We ran PBE on MnFe₂Co (Imm2, No. 44) and found that its formation energy per atom is 0.0 eV atom⁻¹.

When an InAlNSb(11-20) slab (R3m, No. 160) (3.9 Å thick film) is calculated with PET-OMAD-S (machine-learned potential), the specific surface energy is 0.3 J/m^2.

When a neutral Be vacancy (next to 3 P) in K2Be2AsP (P-6m2) (24-atom cell) is calculated with PBEsol, the average displacement of first-nearest-neighbor atoms away from the defect site is 0.184 Å and the maximum change in position of a host atom is 0.184 Å.

When a PbSnTe₂(110) slab (P4/mmm, No. 123) (12.7 Å thick film) is calculated with r²SCAN, the specific surface energy is 0.2 J/m^2.

When a neutral O vacancy (2-fold site) in BaPbSn2O6 (Amm2) (30-atom cell, from the pure elements) is calculated with SevenNet-0+D3(BJ) (machine-learned potential), the defect formation enthalpy ΔH_f is 4.1 eV.

When NiFe (R-3m, No. 166) is calculated with PET-OMat-S (machine-learned potential), the average volume per atom is 11 Å^3/atom. As measured, NiFe (P4/mmm) has a volume of 11.49 Å³/atom (diffraction).

When a two-dimensional (2D) nanosheet of Ta₃BrCl₇ is calculated with PBEsol (remark: doubtful: the cell and its end members may not have kept one structure), the enthalpy of mixing from the two-dimensional end members Ta₃Br₈ and Ta₃Cl₈ of the same structure type is -2.716 meV per atom.

We ran rSCAN on Sc on the La site in CsCl-type LaHg (substitution level 1/16) (remark: doubtful) and found that its density of states N(E) averaged over approximately E_F ± 0.4 eV is 1.065 states/eV per atom.